Crystal & Symmetry & System & Method & Remark & Result & expt. \\
\hline
Ba3W2O9 & R-3c & Ca substituting for Ba, 1 in 6 & hybrid DFT (HSE06) & - & calculated largest gap near E$_F$ 5.159 eV; calculated energy gap between occupied and unoccupied states 5.159 eV & - \\
3R-CuInO$_2$ & - & niobium replacing indium, 25% Nb & hybrid DFT (HSE06) & doubtful: the moment doesn't fit the electron count, so bands are partly filled on this k-mesh & calculated largest gap near E$_F$ 1.013 eV; calculated energy gap between occupied and unoccupied states 0.000 eV; total spin magnetic moment of the cell 1.778 μ_B; largest local magnetic moment (spin contribution) 1.281 μ_B & - \\
In$_4$GaAl$_3$P$_8$ & Cm & - & hybrid DFT (HSE06) & - & calculated largest gap near E$_F$ 2.047 eV; calculated energy gap between occupied and unoccupied states 2.047 eV & - \\
AgSnInSe$_3$ & Cmcm & antimony replacing tin, 1 in 6 & r²SCAN+D3(BJ) & - & calculated largest gap near E$_F$ 0.537 eV; calculated energy gap between occupied and unoccupied states 0.000 eV & - \\
GeAs$_2$Te$_4$ & R-3m & iron replacing germanium, 1 in 4 & r²SCAN+rVV10 & - & calculated largest gap near E$_F$ 0.289 eV & - \\
CsSnF$_2$Br & Cm & - & hybrid DFT (HSE06) & - & calculated largest gap near E$_F$ 3.780 eV; calculated energy gap between occupied and unoccupied states 3.780 eV & - \\
TiSn$_3$S$_7$Se & R3m & - & Hartree-Fock & - & calculated largest gap near E$_F$ 7.064 eV; calculated energy gap between occupied and unoccupied states 7.064 eV & - \\
Mg$_3$ZnO$_4$ & Imm2 & neutral antisite magnesium on the zinc sublattice, 32-atom cell & hybrid DFT (HSE06) & - & calculated largest gap near E$_F$ 4.380 eV; calculated energy gap between occupied and unoccupied states 4.380 eV & - \\
gillardite (H$_6$Cu$_3$NiO$_6$Cl$_2$) & - & neutral copper-site vacancy, 36-atom cell & r²SCAN+rVV10 & - & calculated largest gap near E$_F$ 0.384 eV; calculated energy gap between occupied and unoccupied states 0.384 eV & - \\
Li$_3$N & P6/mmm & carbon replacing nitrogen, 1 in 8 & DFT (r2SCAN) & - & calculated largest gap near E$_F$ 0.416 eV; calculated energy gap between occupied and unoccupied states 0.130 eV & undoped Li3N (P6/mmm): band gap = 2.2 eV (300 K) \\
MgZn2WN4 & I-42m & Au substituting for Mg, 1 in 5 & hybrid DFT (HSE06) & - & calculated largest gap near E$_F$ 1.722 eV; calculated energy gap between occupied and unoccupied states 1.083 eV; total spin magnetic moment of the cell 1 μ_B; largest local magnetic moment (spin contribution) 0.354 μ_B & - \\
Cu2CdSiS4 & Pmn21 & Zr substituting for Cu, 12.5% Zr & DFT (PBEsol) & - & calculated largest gap near E$_F$ 0.504 eV; calculated energy gap between occupied and unoccupied states 0.000 eV & undoped Cu2CdSiS4 (wurtz-stannite, Pmn21): band gap = 2.45 eV (300 K, indirect) \\
Ga6Al2NP7 & Pm & neutral Ga vacancy (site 2 of 6), 32-atom cell & hybrid DFT (HSE06) & doubtful & calculated largest gap near E$_F$ 0.943 eV & - \\
Ga2AlPAs2 & P3m1 & - & hybrid DFT (HSE06) & - & calculated largest gap near E$_F$ 1.929 eV; calculated energy gap between occupied and unoccupied states 1.929 eV & - \\
Sr$_3$B$_2$O$_6$ & R-3c & gallium replacing boron, 1 in 8 & B3LYP & - & calculated largest gap near E$_F$ 5.920 eV; calculated energy gap between occupied and unoccupied states 5.920 eV & - \\
Sr2InTaO6 & C2/m & neutral Sr vacancy, 30-atom cell & HSEsol & - & calculated largest gap near E$_F$ 4.787 eV; calculated energy gap between occupied and unoccupied states 0.000 eV; total spin magnetic moment of the cell 2 μ_B; largest local magnetic moment (spin contribution) 0.542 μ_B & undoped Sr2InTaO6 (P21/c): band gap = 3.84 eV (powder, diffuse reflectance) \\